First-principles data

formula & symmetry & case & theory & remark & result & observed \\
\hline
VCr$_3$SeS$_5$ & P1 & - & HSE06 & not the ground state & largest on-site spin moment 3.107 Bohr magnetons & - \\
PbRuTeO$_6$ & P312 & - & r2SCAN+SOC & - & largest on-site spin moment 1.489 Bohr magnetons; maximum magnitude of the site-projected orbital moment 0.032 Bohr magnetons & - \\
NiCN2 & R-3m & -3% biaxial strain in the (0001) plane & LDA & - & largest on-site spin moment 1.057 Bohr magnetons & - \\
NiRhF$_6$ & R-3 & +2.4% biaxial strain parallel to (0001), zero out-of-plane strain & MS0 & - & largest on-site spin moment 1.793 Bohr magnetons & - \\
cubic BaMnO$_6$SrW & F-43m & - & mBJ & - & largest on-site spin moment 4.484 Bohr magnetons & - \\
Li$_3$UO$_4$ & I4/mmm & ε_[100] = +2%, uniaxial & PBEsol+SOC & - & largest on-site spin moment 0.890 Bohr magnetons; maximum magnitude of the site-projected orbital moment 1.179 Bohr magnetons & - \\
NiPtBr$_6$ & R-3 & - & r2SCANh & not the ground state & largest on-site spin moment 1.591 Bohr magnetons & - \\
VPt & Pm-3m & with the lattice vectors of VRu & rSCAN & - & largest on-site spin moment 1.926 Bohr magnetons & - \\
CdMn$_2$TiO$_6$ & R3 & with the lattice vectors of CdMn$_2$SnO$_6$ & PBEsol & - & largest on-site spin moment 3.962 Bohr magnetons & - \\
NiC2N2SeS & Cm & -1.5% uniaxial strain along [010] & HSE06 & - & largest on-site spin moment 1.544 Bohr magnetons & - \\
AgCr$_4$NiSe$_8$ & F-43m & - & HSE06 & doubtful & largest on-site spin moment 3.109 Bohr magnetons & - \\
Mg$_3$NiO$_4$ & Pm-3m & ε_[110] = -1.5%, uniaxial & LDA & - & largest on-site spin moment 1.081 Bohr magnetons & - \\
Gd$_2$O$_2$S & P-3m1 & with the lattice vectors of Er$_2$O$_2$S & HSE06 & - & largest on-site spin moment 6.853 Bohr magnetons & unstrained Gd2O2S (P-3m1): ordered moment 6.78 μB (powder, for Gd, 1.8 K, magnetisation plateau above 12 T) \\
Zn5NiO6 & C2/m & - & PBEsol & - & largest on-site spin moment 1.530 Bohr magnetons & - \\
VInPF$_6$ & P3 & - & LDA & - & largest on-site spin moment 3.001 Bohr magnetons & - \\
MnHgCl$_2$ & C2/m & biaxially strained by +0.8% in the (010) plane & LDA & - & largest on-site spin moment 4.224 Bohr magnetons & - \\